{"compound": "ZnCdCl₄", "system": "free-standing 2D crystal, under an in-plane biaxial strain of +3.6%", "method": "HSE06@PBE", "calculated smallest direct gap [eV]": 5.104}
{"compound": "tetragonal BaTiO3", "space_group": "P4mm", "experimental value": "band gap 3.3 eV (n-type)", "method": "GW (G0W0@LDA)", "calculated band gap [eV]": 3.40}
{"compound": "aluminium nitride", "system": "+0.8% [0001] uniaxial strain", "method": "DFT-PBE", "hole mass (harmonic mean over directions) [m_e]": 0.689, "energy relative to the unstrained cell [meV/atom]": 0.561, "uniaxial stress, positive in tension [GPa]": 2.537}
{"compound": "SnGeSSe", "system": "free-standing 2D crystal, under an in-plane biaxial strain of +4%", "method": "DFT (LDA)", "remark": "doubtful", "electron affinity [eV]": 4.03}
{"compound": "Hg₂Cd₃S₃Se₂", "space_group": "R3m, rhombohedral", "system": "-1% biaxial strain parallel to (0001)", "method": "DFT-PBE", "remark": "without LO-TO splitting", "highest zone-center phonon frequency [cm-1]": 271}
{"compound": "TiZrHf₂O₈", "space_group": "C222, orthorhombic", "system": "+0.5% biaxial strain parallel to (001)", "method": "DFT (r2SCAN)", "energy relative to the unstrained cell [meV/atom]": 0.411, "mean in-plane stress, positive in tension [GPa]": 0.972}
{"compound": "Al₃Ga₅Se₈", "space_group": "P3m1, trigonal", "system": "-2% biaxial strain parallel to (0001)", "method": "r2SCAN+D3(BJ)", "mean electron effective mass [m_e]": 0.61}
{"compound": "Sr2HfZrO6", "space_group": "Fm-3m", "method": "DFT-PBE", "formation energy [eV/atom]": -3.33}
{"compound": "ZnInCdNi", "space_group": "P4mm, tetragonal", "method": "DFT-PBEsol", "density [g/cm³]": 8.906, "mean distance to the nearest neighbour [Å]": 2.734, "lattice constant a [Å]": 3.379, "lattice constant c [Å]": 5.737, "mean distance from the Ni site to its 10 nearest neighbours [Å]": 2.778}
{"compound": "AlCuNb₂", "space_group": "Pmmm, orthorhombic", "system": "-0.5% biaxial strain parallel to (001)", "method": "DFT (r2SCAN)", "density of states within about 0.2 eV of the Fermi level [states/eV per atom]": 0.559, "energy relative to the unstrained cell [meV/atom]": 0.646, "mean in-plane stress, positive in tension [GPa]": -1.381}
{"compound": "AlGaLi₂O₄", "space_group": "Pc, monoclinic", "system": "+3% biaxial strain parallel to (001)", "method": "DFT-PBEsol", "energy relative to the unstrained cell [meV/atom]": 8.702, "mean in-plane stress, positive in tension [GPa]": 4.641}
{"compound": "K3TaNb2O9", "space_group": "P4mm", "system": "+3% uniaxial strain along [110], other dimensions held", "method": "DFT-PBEsol", "mean distance to the nearest neighbour [Å]": 2.130, "shortest distance from Nb to its first shell of neighbours [Å]": 1.894, "longest distance from Nb to its first shell of neighbours [Å]": 2.132}
{"compound": "HgClI", "space_group": "P4̄m2, tetragonal", "method": "HSE06@PBE", "calculated smallest direct gap [eV]": 1.649}
{"compound": "Ga₂Cu₂SeSTe₂", "system": "free-standing 2D crystal", "method": "PBEsol+D3(BJ)", "remark": "doubtful", "work function [eV]": 4.60}
{"compound": "PbHfBiLiO₆", "space_group": "F4̄3m, cubic", "system": "under 9 GPa pressure", "method": "PET-OMat-S (machine-learned potential)", "volume [Å³/atom]": 13.6}
{"compound": "ZnMgO₂", "space_group": "Cm, monoclinic", "experimental value": "ZnMgO2 (alloy, P63mc): band gap 4.5 eV (film)", "method": "AM05", "calculated smallest direct gap [eV]": 1.896}
{"compound": "Ga₃PAs₂", "space_group": "I4̄m2, tetragonal", "method": "MACE-MPA-0 (machine-learned potential)", "volume [Å³/atom]": 22.7}
{"compound": "GaB2N2P", "space_group": "P3m1", "method": "PET-OMAD-S (machine-learned potential)", "lowest optical phonon at the zone centre (negative if imaginary) [cm⁻¹]": 164.7}
{"compound": "SnCdS₃", "space_group": "R32, rhombohedral", "method": "DFT-PBEsol", "remark": "doubtful: the k-mesh, or the interpolation on it, may be too coarse", "density of states within about 0.2 eV of the Fermi level [states/eV per atom]": 0.017}
{"compound": "Ti₂CN", "space_group": "P6̄m2, hexagonal", "method": "DFT-PBEsol", "formation energy [eV/atom]": -1.27}
{"compound": "MgPb₂Se₂Te", "space_group": "P3̄m1, trigonal", "method": "DFT-PBEsol", "mean electron effective mass [m_e]": 0.20}
{"compound": "Cu₂Zn", "space_group": "I4/mmm, tetragonal", "method": "DFT-PBE", "volume [Å³/atom]": 12.7}
{"compound": "Ca3AsF3", "space_group": "Pm-3m", "method": "DFT (r2SCAN)", "volume [Å³/atom]": 22.1}
{"compound": "Sc₂F₃Br₃", "space_group": "R3, rhombohedral", "method": "hybrid DFT (HSE06)", "calculated smallest direct gap [eV]": 4.650}
{"compound": "MoZrN₂", "space_group": "P3̄m1, trigonal", "system": "+1% biaxial strain parallel to (0001)", "method": "DFT-PBE", "remark": "doubtful", "density of states within about 0.2 eV of the Fermi level [states/eV per atom]": 0.364}
{"compound": "wurtzite boron monoarsenide", "experimental value": "BAs (zinc blende, F-43m): smallest direct gap 4.12 eV (300 K, spectroscopic ellipsometry)", "method": "HSE06@PBE", "calculated smallest direct gap [eV]": 2.992}
{"compound": "Al₂Sc₃N₅", "space_group": "I4/mmm, tetragonal", "method": "DFT (LDA)", "formation energy [eV/atom]": -1.90}
{"compound": "CuBiSrS₃", "space_group": "Cmcm, orthorhombic", "method": "r2SCAN+rVV10", "remark": "doubtful", "mean electron effective mass [m_e]": 0.42}
{"compound": "titanium monoarsenide", "space_group": "Fm3̄m, cubic", "system": "-1.5% biaxial strain parallel to (001)", "method": "WC", "density of states within about 0.2 eV of the Fermi level [states/eV per atom]": 0.717, "mean Fermi velocity [10⁵ m/s]": 4.624, "energy relative to the unstrained cell [meV/atom]": 8.774, "mean in-plane stress, positive in tension [GPa]": -5.587}
{"compound": "HfSiC₂", "space_group": "P6₃mc, hexagonal", "method": "GW (G0W0@PBEsol)", "calculated smallest direct gap [eV]": 1.495}
{"compound": "CoTi", "space_group": "Pm3̄m, cubic", "method": "DFT (r2SCAN)", "remark": "not the ground state", "density of states within about 0.2 eV of the Fermi level [states/eV per atom]": 0.606, "mean Fermi velocity [10⁵ m/s]": 4.177, "largest spin moment on one atom [μB]": 1.366}
{"compound": "germanium", "system": "under 3 GPa pressure", "experimental value": "Ge (Fd-3m) at ambient pressure: shear modulus 54.8 GPa, Young's modulus 128 GPa, C12 48.3 GPa (single crystal, 298 K, adiabatic), C44 67.1 GPa (single crystal, 298 K); Ge (cubic, Fd-3m) at ambient pressure: C11 129 GPa (single crystal, 298 K); Ge (diamond cubic, Fd-3m) at ambient pressure: Poisson's ratio 0.278 (125 to 375 K)", "method": "GFN1-xTB (tight binding)", "shear modulus (Hill average) [GPa]": 32.82, "Young's modulus (Hill average) [GPa]": 87.16, "elastic constant C11 [GPa]": 118.0, "elastic constant C12 [GPa]": 67.64, "elastic constant C44 [GPa]": 39.20, "Poisson's ratio (Hill average)": 0.328}